Simulation summary

Task: estimate the BEEF-vdW result for Zr3NbAl12 in P4mm.
Answer: density of states within about 0.4 eV of the Fermi level 0.314 states/eV per atom

Task: estimate the HSE06 result for a substitutional As impurity at the Si site (As_Si) in HfRh4SiZn2 in P4/mmm, tetragonal (1/4 substitution).
Answer: density of states within about 0.4 eV of the Fermi level 0.193 states/eV per atom

Q: What does PBEsol give for a substitutional Ni impurity at the Co site (Ni_Co) (13-fold site) in Co3Ti5 in P4/mmm, tetragonal (1/12 substitution)?
A: The substitution energy is 0.11 eV.

Task: estimate the r²SCAN result for NaCuAgPS4 in I-4.
Answer: longitudinal speed of sound in a polycrystal 4.560 km/s, transverse speed of sound in a polycrystal 2.106 km/s and elastic Debye temperature 257.8 K

In experiments on bulk CdO6Sr2Te (P21/c), the band gap is 3.8 eV (powder, diffuse reflectance).
Q: What does HSEsol give for the (0 1 0) facet of CdO6Sr2Te in C2/m, monoclinic (t_film = 11.5 Å)?
A: The computed smallest direct gap is 2.872 eV.

Q: What does PBEsol give for a neutral Ni-site vacancy (V_Ni) in Ca2NNiPt in P4/mmm, tetragonal (30 atoms per supercell)?
A: The density of states within about 0.4 eV of the Fermi level is 0.365 states/eV per atom, the spin polarisation near the Fermi level is -2.47 %, the net spin moment of the cell is 1.294 μB and the largest spin moment on one atom is 0.416 μB.

Task: estimate the rev-vdW-DF2 result for a substitutional In impurity at the Hg site (In_Hg) (site 1 of 2) in Hg2S5SeZn4 in P3m1, trigonal (1/6 substitution) (remark: doubtful: it includes the strain energy of another functional's geometry).
Answer: substitution energy -0.30 eV

Task: estimate the r²SCAN result for a neutral La vacancy in La2YFe9 in R-3m (36-atom cell).
Answer: mean outward shift of the defect site's first shell of neighbours -0.046 Å and largest shift of a host atom 0.536 Å

As measured, undoped Al2O4Sr (P21) has an optical gap of 6.5 eV (onset of fundamental absorption in VUV spectra).
Q: What does HSE06 give for a substitutional F impurity at the O site (F_O) (site 2 of 4) in β-Al2O4Sr in P63, hexagonal (1/24 substitution)?
A: The computed widest gap near the Fermi level is 5.352 eV and the computed gap between filled and empty levels is 0.000 eV.

Task: estimate the r²SCAN result for Ni4Rh in I4/m, tetragonal.
Answer: density of states within about 0.2 eV of the Fermi level 1.067 states/eV per atom, spin polarisation near the Fermi level -73.42 % and largest spin moment on one atom 0.845 μB

Task: estimate the r²SCAN result for a substitutional Sn impurity at the In site (Sn_In) in ordered Hf0.5Zr0.5In0.5Al0.5 in P4mm, tetragonal (1/8 substitution).
Answer: lattice constant a 3.059 Å, lattice constant c 8.664 Å, mean distance from the doped site to its 12 nearest neighbours 3.146 Å and change in volume per atom 0.037 %

Task: estimate the r²SCAN+rVV10 result for a neutral N vacancy (1-fold site) in PbN2S2 in P212121 (40-atom cell).
Answer: net spin moment of the cell 1 μB and largest spin moment on one atom 0.379 μB